Ni3AuSn2 (P63/mmc) | vdW-DF-cx (remark: doubtful: it includes the strain energy of another functional's geometry) | formation energy: -0.11 eV per atom
Cd3PbTe4 (P-43m) | PBEsol+D3(BJ) | computed band gap: 0.41 eV
ordered Hf2TiSi0.5Ge1.5 (Amm2), +1.2% uniaxial strain along [100] | hybrid DFT (HSE06) | density of states within about 0.2 eV of the Fermi level: 0.565 states/eV per atom | energy relative to the unstrained cell: 1.574 meV/atom | uniaxial stress, positive in tension: 2.256 GPa
TaNb2SiGe (Pmc21) | PET-MAD-S 1.6 (machine-learned potential) | volume: 16.2 Å³ per atom
Sr2ZrO2S2 (I4/mmm) | DFT (PBEsol) | static dielectric constant: 31.6
Fe2NiAlC (P4/mmm) | DFT (PBEsol) | lattice constant a: 3.706 Å | lattice constant c: 3.735 Å | density: 6.779 g/cm³ | mean distance to the nearest neighbour: 2.009 Å
CsBaBi (P4/nmm), at 3 GPa | SevenNet-l3i5 (machine-learned potential) | volume: 45.9 Å³ per atom
Ba2IrAu (R3m) | hybrid DFT (HSE06) (remark: doubtful: it includes the strain energy of another functional's geometry) | formation energy: -0.30 eV per atom
Li3MgO (Pm-3m) | OFR2 | formation energy: -0.76 eV per atom
Pd6IrPt (P4/mmm) | LAK | density of states within about 0.2 eV of the Fermi level: 1.566 states/eV per atom
Hf3Co4Ge4 (Immm) | hybrid DFT (HSE06) | volume: 14.4 Å³ per atom
HgB2GeO6 (R-3) | DFT (PBEsol) | formation energy: -1.81 eV per atom
ScPd4ZnGa2 (Immm) | DFT (r2SCAN) | density: 9.270 g/cm³ | mean distance to the nearest neighbour: 2.675 Å | lattice constant a: 6.212 Å | lattice constant b: 6.333 Å | lattice constant c: 12.30 Å
Li2HgSiSSe3 (Cm), Cm order with 50% unlike pairs | PET-OMat-S (machine-learned potential) | formation energy: -0.75 eV per atom
MgCdSe2 (Amm2), -0.5% biaxial strain in the (100) plane | DD-r2SCANH | computed band gap: 2.92 eV
NpMn2Ge2 (I4/mmm) | DFT-LDA (remark: not the ground state) | net magnetic moment: 1.39 μB per atom
CsAgO2 (Pmmm) | DFT (PBEsol) (remark: without LO-TO splitting) | highest zone-center phonon frequency: 550 cm⁻¹
FeCo3 (P63/mmc) | hybrid DFT (HSE06) | volume: 12.3 Å³ per atom
Mo2Ti3Hf2N7 (R3m) | r2SCAN+rVV10 | volume: 10.2 Å³ per atom
Fe2MnB2 (P4/mbm) | DFT-LDA | orbital moment of the most magnetic element: 0.034 μB | Poisson's ratio (Hill average): 0.312 | longitudinal speed of sound in a polycrystal: 7.686 km/s | transverse speed of sound in a polycrystal: 4.018 km/s | elastic Debye temperature: 667.1 K
InAl2B2BiSb4 (Imm2), +2.25% shear strain between [001] and [100] | MS-PBEl | computed band gap: 0.00 eV
antiperovskite Ca3SnO (Pm-3m), at 0.5 GPa | mBEEF | volume: 22.8 Å³ per atom [measured: Ca3SnO (Pm-3m) at ambient pressure: volume 22.59 Å³/atom (diffraction)]
Pd2Co3Pt2Ni (I-4m2), +0.75% biaxial strain in the (100) plane | DFT (r2SCAN) | lattice constant c: 14.69 Å | density: 13.17 g/cm³ | mean distance to the nearest neighbour: 2.618 Å | shortest distance from Ni to its first shell of neighbours: 2.618 Å | longest distance from Ni to its first shell of neighbours: 2.683 Å | strain normal to the (100) plane: -1.541 %
BaLaAlO4 (I4mm) | MS-PBEl | computed smallest direct gap: 3.189 eV
WVRe2Te8 (Imm2) | rev-vdW-DF2 (remark: doubtful: the average over energy may be far from the value at the Fermi level itself, and can even change the other way) | density of states within about 0.4 eV of the Fermi level: 0.632 states/eV per atom
HfFeH (Pmma) | hybrid DFT (HSE06) | density of states within about 0.2 eV of the Fermi level: 0.178 states/eV per atom | spin polarisation near the Fermi level: 67.07 % | largest spin moment on one atom: 1.646 μB
ordered KIn0.5Ga0.5Te2 (C2) | hybrid DFT (HSE06) | volume: 39.0 Å³ per atom
Sc2AuIn (P4/mmm) | mBEEF | volume: 21.1 Å³ per atom
CuGaSnSe4 (Imma) | DFT (PBEsol) | formation energy: -0.36 eV per atom
ScFeAl2 (Cmcm), spins ferromagnetic | optPBE-vdW | density of states within about 0.4 eV of the Fermi level: 0.920 states/eV per atom | largest spin moment on one atom: 0.000 μB
Cs2InSb (P21/m), +1% uniaxial strain along [010] | hybrid DFT (HSE06) | lattice constant a: 7.894 Å | lattice constant b: 4.712 Å | lattice constant c: 11.37 Å | density: 4.149 g/cm³ | mean distance to the nearest neighbour: 3.436 Å | shortest distance from In to its first shell of neighbours: 2.942 Å
Ti3Sn (Pmmn), -1% uniaxial strain along [001] | DFT (r2SCAN) | longest distance from Sn to its first shell of neighbours: 3.039 Å | mean transverse strain: 0.251 %